Simulation summary

According to PET-MAD-S 1.6 (machine-learned potential), LiScPt (space group P2₁/m) has a volume per atom of 17 Å3/atom.
According to HSE, ordered TiGe₀.₅Si₁.₅ (space group Pmm2) has a volume per atom of 14 Å3/atom.
According to HSEsol, InAl6Sb3As4 (space group C2/m) (at 8 GPa) has a volume per atom of 19 Å3/atom.
At the PET-OMat-S (machine-learned potential) level, silicon arsenide (SiAs) (space group I4mm) shows a volume per atom of 19 Å3/atom.
At the vdW-DF3-opt1 level, Ti₂Cr (space group Cmcm) (P = 8 GPa) shows a volume per atom of 14 Å3/atom.
According to WC, NbSi₄C₅ (space group I4̄) has a volume per atom of 11 Å3/atom.
According to PET-OMAD-S+D3(BJ) (machine-learned potential), MgGaAlS₃Te (space group P1) has a volume per atom of 23 Å3/atom.
According to PET-OMat-S (machine-learned potential), Al₆ZrSn (space group Amm2) has a volume per atom of 19 Å3/atom.
According to GGA-PBEsol, NaGaVO₄ (space group I4̄) has a volume per atom of 15 Å3/atom.
According to r²SCAN, Sc₂RhPd (space group P4/mmm) has a volume per atom of 17 Å3/atom.
At the GGA-PBEsol level, magnesium boron nitride (Mg₃BN₃) (space group P4/mmm) shows a volume per atom of 11 Å3/atom. In the lab, Mg3BN3 (P63/mmc) shows a volume of 12.46 Å³/atom (diffraction).
According to PBEsol+D3(BJ)-ATM+SOC, InAlBi2 (space group P-4m2) has a volume per atom of 34 Å3/atom.
At the HSE03 level, L12 TiRh₃ (-3% strain applied along the [111] axis) shows a volume per atom of 14 Å3/atom. Experimentally, unstrained TiRh3 (Pm-3m) has a volume of 13.96 Å³/atom (diffraction).
According to PET-OMAD-S (machine-learned potential), HfO2 (space group Pca21) (+1% uniaxial strain along [100]) has a volume per atom of 11 Å3/atom. As measured, unstrained HfO2 (P21/c) has a volume of 11.53 Å³/atom (diffraction).
According to GGA-PBEsol, Ag2InO4 (space group I41/a) has a volume per atom of 12 Å3/atom.
According to PET-OMat-S (machine-learned potential), AgNiIn2Bi2 (space group F222) has a volume per atom of 23 Å3/atom.
According to PET-OMAD-S (machine-learned potential), Sr₂SnO₂SeS (space group Cm) (+1% equibiaxial strain in (100)) has a volume per atom of 21 Å3/atom.
According to PET-OMAD-S (machine-learned potential), dizirconium carbide (Zr₂C) (space group R3̄m) has a volume per atom of 17 Å3/atom.
At the Stillinger-Weber (force field) level, Zn₃TeS₂ (space group I2₁2₁2₁) shows a volume per atom of 21 Å3/atom.
At the HSE level, ordered SrTe₀.₂Se₀.₈ (space group I4/mmm) (P = 1 GPa) shows a volume per atom of 31 Å3/atom.
According to r²SCAN, Ba₂Ag₅BiSe₂S₄ (space group C2/m) has a volume per atom of 25 Å3/atom.
At the rSCAN level, KAgPo (space group P4/nmm) shows a volume per atom of 33 Å3/atom.
At the HSE level, KBaBiWO₆ (space group F4̄3m) shows a volume per atom of 15 Å3/atom.
According to r²SCAN, PdPt₅Ag₂ (space group Immm) (-1.6% strain applied along the [001] axis) has a volume per atom of 16 Å3/atom.
According to GAM, SrRu₂O₆ (space group P3̄1m) (-1.6% equibiaxial strain in (101̄0)) has a volume per atom of 14 Å3/atom.
At the GGA-PBEsol level, SiSe2 (space group P3221) shows a volume per atom of 25 Å3/atom. When SiSe2 (Ibam) is measured, the volume is 28.28 Å³/atom (diffraction).
According to GGA-PBEsol, PbZn₃S₄ (space group I4̄2m) has a volume per atom of 22 Å3/atom.
At the GAM level, GaBP₂ (space group Cm) shows a volume per atom of 16 Å3/atom.
According to Stillinger-Weber (force field), Zn₄S₂SeTe (space group I4̄) has a volume per atom of 23 Å3/atom.
At the GGA-PBEsol level, KInO₂ (space group P3̄m1) shows a volume per atom of 15 Å3/atom.
According to vdW-DF-C09, NaLi₂YAs₂ (space group P3̄m1) has a volume per atom of 19 Å3/atom.
At the HSE12 level, KNa₂As (space group Fm3̄m) shows a volume per atom of 25 Å3/atom.